Crystal; Space group; Case; Theory; Remark; Result; experimental value
CuBTe2; I-42d; -; r2SCAN+rVV10; -; "mass per unit volume 6.40 g/cm^3; energy relative to the most stable decomposition products 138 meV/atom; cohesive energy 3.76 eV/atom"; -
strained Rh/Ru(0001) (−0.2%) at T = 190 °C; -; -; VASP (RPBE); -; "ε_d − E_F -1.91 eV; lowest energy of exchange with the subsurface layer 0.35 eV; adsorption energy of CO -1.37 eV; C–O stretching wavenumber of CO adsorbed at a top site 2034 cm⁻¹"; -
ScCuSn; P6_3mc; -; HSE06 hybrid DFT; -; computed VBM–CBM gap 0.0 eV; -
Sc2S3; R-3c; -; r2SCAN meta-GGA; -; average volume per atom 21 Å3/atom; -
Sr3O(CO4); Pnma; -; r2SCAN meta-GGA; -; net magnetization 0.0 μB per atom; -
marcasite-type FeSe2; Pnnm; -; r2SCAN+rVV10; -; net magnetization 0.0 μB per atom; -
ThTa9; P4/nmm; -; r2SCAN meta-GGA; -; average volume per atom 19 Å3/atom; -
CaYPd6; P4/mmm; -; r2SCAN meta-GGA; -; "mass per unit volume 9.29 g/cm^3; energy relative to the most stable decomposition products 25 meV/atom; cohesive energy 4.55 eV/atom; Fermi-level density of states 0.64 per eV per atom"; -
Na2CdS2; P-4m2; -; r2SCAN meta-GGA; -; energy relative to the most stable decomposition products 48 meV/atom; -
CaCuAl2; Cmcm; (010) face; r2SCAN meta-GGA; on (010), nearest to Al; "dissociative adsorption barrier of gas-phase N2 (r2SCAN) 0.14 eV; r2SCAN N2* dissociation barrier 0.84 eV; TS energy for N2 bond scission calculated with the r2SCAN meta-GGA 0.14 eV; final-state energy for N2 dissociation onto adjacent sites (r2SCAN) -0.49 eV"; -
Nb5NiSn3; P6_3/mcm; -; r2SCAN meta-GGA; -; formation energy -0.2 eV/atom; -
GaHf11N12; Amm2; -; r2SCAN meta-GGA; -; net magnetization 0.0 μB per atom; -
Yb2MgSi2; P4/mbm; (100) surface; r2SCAN+rVV10; -; surface formation energy 1.6 J m⁻²; -
scheelite-type YAsO4; I4_1/a; -; PET-OMat, on slabs that it relaxed and DFT didn't; -; "Wulff-averaged surface energy from slabs optimized solely with a machine-learned force field 0.90 J m⁻²; percentage of total facet area on the dominant form of the equilibrium habit, from slabs relaxed by a machine-learned force field (MLFF) alone 34 %; flatness of the equilibrium crystal shape from slabs relaxed only with a machine-learned interatomic potential 1.4; Wulff shape elongation (slabs relaxed with an MLIP only) 1; sphericity of the equilibrium crystal shape (MLIP-only slab relaxation) 0.92"; -
BiPO4; I4_1/a; -; r2SCAN meta-GGA; -; formation energy -2.0 eV/atom; BiPO4 (monoclinic, P21/c): formation enthalpy = -1173 kJ/mol
chalcopyrite LiInTe2; I-42d; -; HSE06 hybrid DFT; -; computed VBM–CBM gap 2.3 eV; band gap = 1.5 eV (tetragonal, direct)
Cs3Sc2I2Cl7; C2/c; -; r2SCAN+rVV10; -; "STH binding energy 0.79 eV; single-particle level of the hole polaron measured from the VBM 1.92 eV"; -
Sr2Y2RhPd3; Pmm2; (001) face; r2SCAN meta-GGA; -; surface formation energy 0.4 J m⁻²; -
VV⁰ defect in cubic SiC at a strain of (−0.5, −0.5, −0.5)%; -; -; VASP (PBE); -; "D 1680 MHz; rhombic fine-structure parameter E 0.271 MHz; a_iso(¹³C) at C1 50.8 MHz; ¹³C hyperfine dipole–dipole term b at the C1 position 21.1 MHz"; -
NaBiO3; Cmcm; gap: HSE06, wavelength: 589, thickness: 500; r2SCAN with independent particles and HSE06's gap, where absorption reaches 1 per μm; by direct transitions alone, 0.25 eV above the indirect gap; E(α = 1 μm⁻¹) 2.10 eV; -
InSe:Cd (20% GaSe, [Cd] = 10^15 cm⁻³, growth temperature 650 °C, anion share 0.6); -; -; VASP (PBEsol with hybrid band edges); in holes, at the solubility limit; log10 of the doping limit in cm⁻³ 15.77; -
Tl2AlF5; P4/mmm; -; r2SCAN meta-GGA; -; average volume per atom 18 Å3/atom; Tl2AlF5 (Cmcm): volume = 19.32 Å³/atom (diffraction)
BeGa2O4; I-42d; -; r2SCAN meta-GGA; -; "mass per unit volume 5.02 g/cm^3; energy relative to the most stable decomposition products 43 meV/atom; cohesive energy 5.28 eV/atom"; -
cristobalite-type BAsO4; I-4; -; HSE06 hybrid DFT; -; computed lowest direct bandgap 7.26 eV; -